Simulation summary

r2SCAN gives Co4PtNi in P6/mmm (at 9 GPa) a lowest optical-branch frequency at the BZ center (negative for an imaginary mode) of -60.78 cm⁻¹.
HSE12s predicts that V3In in Pm-3n (on the lattice of Ta3In) has a density of electronic states g(E) within roughly 0.2 eV on either side of the Fermi level of 0.359 states/eV per atom, a spin polarization around the Fermi energy of -4.06 % and a largest local spin magnetic moment μ$_{spin}$ of 1.920 μB.
HSE06 gives Pt$_3$Mg in Pm$\bar{3}$m a heat of formation of -0.68 eV/atom. When it is measured, the formation enthalpy is -178 kJ/mol (at 298 K, by solution calorimetry).
r2SCAN+D3(BJ) predicts that RbHS in Cmcm (-2% (001) biaxial strain) has a static relative permittivity of 5.4.
r2SCAN predicts that In$_3$Al$_3$NP$_5$ in P3m1 (+1% uniaxial deformation along [1$\bar{1}$00]) has a calculated band gap E$_g$ of 0.00 eV.
PET-OMat-S (machine-learned potential) predicts that orthorhombic CsZn2 in Imma, orthorhombic (on the lattice of CsHg2) (remark: doubtful: it relaxed to a cell whose proportions differ from the given one's by over 8%; without LO-TO splitting) has a highest Γ-point phonon frequency of 111 cm⁻¹.
PBEsol gives Al$_2$Se$_2$Te in Immm a bulk modulus K of 51 GPa.
BLYP gives MoNi3 in P63/mmc (remark: doubtful: it includes the strain energy of another functional's geometry) a heat of formation of 0.01 eV/atom.
HSEsol gives PdNi$_2$Ga in P4/mmm (-1.6% (110) biaxial strain) a mean atomic volume of 12.1 Å³ per atom.
PET-OMat-S (machine-learned potential) gives HfNb4 in C2/m a heat of formation of 0.04 eV/atom.
r2SCAN+D3(BJ) predicts that TlGa$_3$O$_4$Cl$_4$ in Fmm2 has a mean atomic volume of 17.2 Å³ per atom.
r2SCAN predicts that CsIn$_4$Cl$_5$ in I4/m has an electron effective mass of 0.63 mₑ.